Computed values

formula & space group & functional & remark & maximum zone-center phonon frequency (no LO-TO splitting) [cm⁻¹] & expt. \\
\hline
ilmenite-type MgGeO3 & R-3 & r2SCAN meta-GGA & without LO-TO splitting & 714 & highest zone-centre phonon 722 cm⁻¹ (powder, Raman and infrared spectroscopy) \\
CuMoTi & P4/nmm, no. 129 & PET-OMat-S (machine-learned potential) & without LO-TO splitting & 283 & - \\
Heusler SnMnCo2 & - & HSE06 hybrid DFT & doubtful; without LO-TO splitting & 226 & - \\
Al4CuCaGe2 & R-3m, no. 166 & PET-OMat-S (machine-learned potential) & without LO-TO splitting & 293 & - \\